CoPt (Pmma), at 20 GPa
functional: DFT-PBEsol
ν_H: 0.347
v_L (polycrystal): 5.381 km/s
polycrystalline shear wave velocity: 2.604 km/s
Debye temperature from elastic wave velocities: 379.3 K

Ba2ZrS2Te2 (I4/mmm), +3% uniaxial strain along [001]
functional: DFT-r2SCAN
average volume per atom: 32.7 Å3/atom

AgBi2S3Cl (P21/m), -1% biaxial strain in the (001) plane
functional: DFT-PBEsol
directional harmonic mean hole mass ⟨1/m_h*⟩⁻¹: 0.492 m_e
energy difference ΔE with respect to the unstrained lattice: 1.122 meV atom⁻¹
average in-plane normal stress (+ tensile, − compressive): -0.690 GPa

YGe (F-43m)
functional: vdW-DF3-opt1
N(E) within ~0.2 eV of E_F: 1.710 states/eV per atom
Fermi-surface average of v_F: 2.045 10⁵ m/s
total-energy difference E − E_Cmcm: 1062 meV atom⁻¹

C3H12InN (R3m)
functional: DFT-PBEsol
remark: doubtful
directional harmonic mean hole mass ⟨1/m_h*⟩⁻¹: 2.435 m_e

GeSn2Se2Te (Fmm2)
functional: BEEF-vdW
remark: doubtful: it includes the strain energy of another functional's geometry
enthalpy of formation: -0.28 eV/atom

Hf2SnSe6 (C2/m)
functional: BEEF-vdW
theoretical minimum direct band gap: 0.838 eV

Ce2CuRh5B2 (I4/mmm)
functional: DFT-r2SCAN
N(E) within ~0.2 eV of E_F: 1.772 states/eV per atom
spin polarization near E_F: 66.22 %
max. atomic spin moment m_s: 0.307 μB

Ni6Au2Sn4BiSb (P1)
functional: PBEsol+DMFT
maximum PM-phase persistent d-shell moment: 0.060 μB
max. instantaneous d moment: 0.968 μB
QP mass enhancement: 1.220

MgHgZn2Se2S2 (Cm)
functional: DFT-PBEsol
average volume per atom: 23.1 Å3/atom

Cu3AgSn5 (I-4m2)
functional: DFT-PBEsol
remark: doubtful
N(E) within ~0.2 eV of E_F: 0.362 states/eV per atom

Sn3S5Se (R3)
functional: GW (G₀W₀@r2SCAN)
theoretical bandgap energy: 2.29 eV

C5H12N2S (P21/c), at 2 GPa
functional: DFT (LDA)
remark: doubtful
directional harmonic mean hole mass ⟨1/m_h*⟩⁻¹: 3.704 m_e

Pd8InSn2 (C2/m)
functional: DFT-r2SCAN
N(E) within ~0.4 eV of E_F: 0.415 states/eV per atom
G_H: 35.79 GPa
VRH Young's modulus: 99.09 GPa
ν_H: 0.384
v_L (polycrystal): 4.146 km/s
polycrystalline shear wave velocity: 1.797 km/s

LaInCdTeSe2 (Pm)
functional: r2SCAN+rVV10
average volume per atom: 32.5 Å3/atom

Sc5BiSe4 (Immm)
functional: DFT-HSE06
remark: doubtful: it includes the strain energy of another functional's geometry
enthalpy of formation: -1.53 eV/atom

SrIr3Al2 (P6/mmm)
functional: SevenNet-0 (machine-learned potential)
remark: without LO-TO splitting
highest Γ-point phonon frequency: 327 cm⁻¹

C15H7Cl2N4O2 (P21/c)
functional: rev-vdW-DF2
electron effective mass: 1.05 m_e

Se (C2221)
functional: CAM-B3LYP
theoretical minimum direct band gap: 4.767 eV
measured: Se (P3221): smallest direct gap 1.95 eV (at an unstated temperature)

C4H9Cl2F3O3PTeSb (P21/c)
functional: r2SCAN+D3(BJ)
remark: doubtful: two programs disagree under rVV10
a-axis lattice constant: 11.55 Å
unit cell dimension b: 10.18 Å

RbErS2 (R-3m), +2% uniaxial strain along [1-100], other dimensions held
functional: DFT-HSE06
magnetization M: 0.75 μB/atom

SnGeC4 (P-3m1)
functional: DFT-HSE06
N(E) within ~0.4 eV of E_F: 0.112 states/eV per atom

ZrSi2O6 (C222), at 5 GPa
functional: SCAN
remark: doubtful
directional harmonic mean hole mass ⟨1/m_h*⟩⁻¹: 1.732 m_e

AgSn2Bi (P21/m)
functional: PET-OMat-S (machine-learned potential)
remark: without LO-TO splitting
highest Γ-point phonon frequency: 111 cm⁻¹

infinite-layer YNiO2
functional: MACE-MPA-0 (machine-learned potential)
G_H: 74.34 GPa
VRH Young's modulus: 194.6 GPa
c11: 346.0 GPa
c12: 135.6 GPa
c13: 75.94 GPa
c33: 279.1 GPa

SnAsS3 (R-3)
functional: rev-vdW-DF2
electron effective mass: 0.44 m_e

GeSi5 (P2/c)
functional: DFT-PBEsol
enthalpy of formation: 0.01 eV/atom

Fe4Pt5Ni (P4/mmm), at 6 GPa
functional: PET-OMat-S (machine-learned potential)
average volume per atom: 12.8 Å3/atom

CrAsS4, nanosheet
functional: DFT-HSE06
work function φ: 6.22 eV

dolomite (CaMgC2O6), +1.6% uniaxial strain along [11-20]
functional: PET-OMAD-S (machine-learned potential)
energy difference ΔE with respect to the unstrained lattice: 1.198 meV atom⁻¹
axial stress under uniaxial loading (tensile positive): 2.204 GPa

C10H8BrP3O2 (P21/m)
functional: r2SCAN+D3(BJ)
average volume per atom: 13.5 Å3/atom

Ru3Pd3Al5In (Cmm2)
functional: AM05
theoretical bandgap energy: 0.00 eV